Computed values

Task: estimate the DFT (r2SCAN) result for CsAgCl2 (cesium silver chloride) (R-3m) (remark: without LO-TO splitting).
Answer: highest zone-center phonon 181 cm⁻¹

Q: What does DFT (PBEsol) give for NdTaO4 (neodymium tantalum oxide) (P21/c) (remark: without LO-TO splitting)?
A: The highest zone-center phonon is 847 cm⁻¹.

Task: estimate the r2SCAN+rVV10 result for K2O2 (Cmce) (remark: without LO-TO splitting).
Answer: highest zone-center phonon 845 cm⁻¹
Experimentally, K2O2 (Cmce) has a highest zone-centre phonon of 762 cm⁻¹ (powder, Raman).

Q: What does DFT (r2SCAN) give for Ba4Ti3O10 (barium titanium oxide) (Fmm2) (remark: without LO-TO splitting)?
A: The highest zone-center phonon is 652 cm⁻¹.

Task: estimate the r2SCAN+rVV10 result for K2Lu2HfO6 (C2/m) (remark: without LO-TO splitting).
Answer: highest zone-center phonon 603 cm⁻¹

Q: What does r2SCAN+rVV10 give for K2(BF4)F (P21/c) (remark: without LO-TO splitting)?
A: The highest zone-center phonon is 1122 cm⁻¹.

Q: What does DFT (r2SCAN) give for Li5Nb5W3O24 (lithium niobium tungsten oxide) (P1) (remark: without LO-TO splitting)?
A: The highest zone-center phonon is 964 cm⁻¹.

Task: estimate the DFT (r2SCAN) result for Mg2B24C (P-4n2) (remark: without LO-TO splitting).
Answer: highest zone-center phonon 1121 cm⁻¹

Q: What does DFT (r2SCAN) give for LiBF4 (C2221) (remark: without LO-TO splitting)?
A: The highest zone-center phonon is 1118 cm⁻¹.

Task: estimate the DFT (r2SCAN) result for HgTiO3 (R-3c) (remark: without LO-TO splitting).
Answer: highest zone-center phonon 759 cm⁻¹

Task: estimate the r2SCAN+rVV10 result for BiTe2O5Cl (P4/mmm) (remark: without LO-TO splitting).
Answer: highest zone-center phonon 493 cm⁻¹

Q: What does r2SCAN+rVV10 give for La2SnS4 (I-42d) (remark: without LO-TO splitting)?
A: The highest zone-center phonon is 283 cm⁻¹.

Q: What does r2SCAN+D4 give for ScOI (C2/m) (remark: without LO-TO splitting)?
A: The highest zone-center phonon is 571 cm⁻¹.

Q: What does r2SCAN+rVV10 give for CdSiP2 (Pmc21) (remark: without LO-TO splitting)?
A: The highest zone-center phonon is 514 cm⁻¹.

Task: estimate the r2SCAN+rVV10 result for Sm3BO3S3 (P-1) (remark: without LO-TO splitting).
Answer: highest zone-center phonon 1304 cm⁻¹

Q: What does DFT (r2SCAN) give for Cu3PSe4 (Pmn21) (remark: without LO-TO splitting)?
A: The highest zone-center phonon is 377 cm⁻¹.